DFT results

According to PBEsol, Sc4SeN3 (#221) has a density of 4.685 g/cm³, a mean distance to the nearest neighbour of 2.371 Å, a lattice constant a of 4.742 Å, a mean distance from Se to its 6 nearest neighbours of 2.371 Å and a mean distance from N to its 6 nearest neighbours of 2.371 Å.

At the PBEsol level, YAl2Si2 (#164) shows a density of 3.369 g/cm³, a mean distance to the nearest neighbour of 2.581 Å, a lattice constant a of 4.176 Å, a lattice constant c of 6.496 Å and a mean distance from the Y site to its 6 nearest neighbours of 2.934 Å. Measurements on it find a = 4.195, c = 6.581 Å (diffraction).

At the PBEsol level, AgMo (P4/nmm) shows a density of 10.45 g/cm³, a mean distance to the nearest neighbour of 2.668 Å, a lattice constant a of 3.249 Å, a lattice constant c of 6.136 Å and a mean distance from the Ag site to its 8 nearest neighbours of 2.799 Å.

According to PBEsol, TaNb (#221) has a density of 12.94 g/cm³, a mean distance to the nearest neighbour of 2.837 Å, a mean distance from Nb to its 8 nearest neighbours of 2.837 Å and a mean distance from Ta to its 8 nearest neighbours of 2.837 Å.

According to PBEsol, Zr2HfN3 (#164) has a density of 9.559 g/cm³, a mean distance to the nearest neighbour of 2.254 Å, a lattice constant a of 3.205 Å, a lattice constant c of 7.868 Å and a mean distance from the Hf site to its 6 nearest neighbours of 2.243 Å.

At the PBEsol level, Mo3Cu (#221) shows a density of 10.19 g/cm³, a mean distance to the nearest neighbour of 2.725 Å, a lattice constant a of 3.854 Å and a mean distance from the Cu site to its 12 nearest neighbours of 2.725 Å.

According to PBEsol, LaRu2Ge2 (#139) has a density of 8.813 g/cm³, a mean distance to the nearest neighbour of 2.603 Å, a lattice constant a of 4.270 Å, a lattice constant c of 10.05 Å and a mean distance from the Ge site to its 4 nearest neighbours of 2.430 Å. In experiments on it, a = 4.314, c = 10.129 Å (polycrystal, X-ray diffraction).

At the PBEsol level, CaSn2Ge2 (#164) shows a density of 5.522 g/cm³, a mean distance to the nearest neighbour of 2.840 Å, a lattice constant a of 4.757 Å, a lattice constant c of 6.486 Å and a mean distance from the Sn site to its 4 nearest neighbours of 2.815 Å.

According to PBEsol, delta-TiH2 (Fm-3m) (-1.5% biaxial strain in the (001) plane) has a density of 3.946 g/cm³, a mean distance to the nearest neighbour of 1.897 Å, a shortest distance from Ti to its first shell of neighbours of 1.897 Å, a longest distance from Ti to its first shell of neighbours of 1.897 Å and a strain normal to the (001) plane of 3.264 %. When unstrained TiH2 (fcc, Fm-3m) is measured, the density is 3.75 g/cm³.

According to PBEsol, AlBP2 (#115) has a density of 2.636 g/cm³, a mean distance to the nearest neighbour of 2.111 Å, a lattice constant a of 3.470 Å, a lattice constant c of 5.217 Å and a mean distance from the P site to its 4 nearest neighbours of 2.178 Å.

At the PBEsol level, NiGa2 (#164) shows a density of 7.925 g/cm³, a mean distance to the nearest neighbour of 2.453 Å, a lattice constant a of 2.837 Å, a lattice constant c of 5.955 Å and a mean distance from the Ga site to its 3 nearest neighbours of 2.453 Å.

According to PBEsol, half-Heusler LuNiBi (#216) has a density of 11.70 g/cm³, a mean distance to the nearest neighbour of 2.732 Å, a lattice constant a of 6.310 Å and a mean distance from the Lu site to its 4 nearest neighbours of 2.732 Å. In experiments on LuNiBi (F-43m), a = 6.335 Å (polycrystal, powder X-ray diffraction).